Compound; Space group; Case; Theory; Remark; Theoretical VBM–CBM gap [eV]; lab value
HfSeTe; -; nanosheet; PW91; -; 0.30; -
monoclinic Zr₂HfSiO₈; C2/m; -; AM05; -; 2.56; -
trigonal SnTl₂F₆; P3̄m1; -; HSE06@PBE; -; 5.23; -
rhombohedral strontium titanium oxide; R3m; -; PBEsol; -; 1.90; SrTiO3 (perovskite, Pm-3m): band gap 3.25 eV (indirect)
monoclinic ordered GaP₀.₁₂₅As₀.₈₇₅; Cm; strained +5.4% in shear between [001] and [010]; PBE+D3(BJ); doubtful: the gap is so narrow that the bands may be crossed or inverted; 0.13; -
ScAl3C3; P63/mmc; -1% uniaxial strain along [0001]; HSE03; doubtful: the step to a band edge, which was taken from another method's bands, may not hold here; 0.48; -
hexagonal AlGa₂N₃; P6₃mc; -; HSEsol; -; 3.81; AlGa2N3 (alloy, P63mc): band gap 4.09 eV (film, photoluminescence peak)
trigonal MoVSe₃S; P3m1; at a pressure of 3 GPa; r²SCAN+rVV10; -; 0.00; -
Ge2Si; C2/m; at 8 GPa; HSE06@PBE; -; 0.97; -
B2 cesium iodide; -; -; PW91; -; 3.71; band gap 6.2 eV
tetragonal ordered Sn₀.₁₂₅Ge₀.₁₂₅Si₀.₇₅; P4̄2m; +2.25% axial strain in the [110] direction; PBE; doubtful: the gap is so narrow that the bands may be crossed or inverted; 0.13; -
trigonal AlGa₂PAs₂; P3m1; -; PBEsol; -; 1.02; -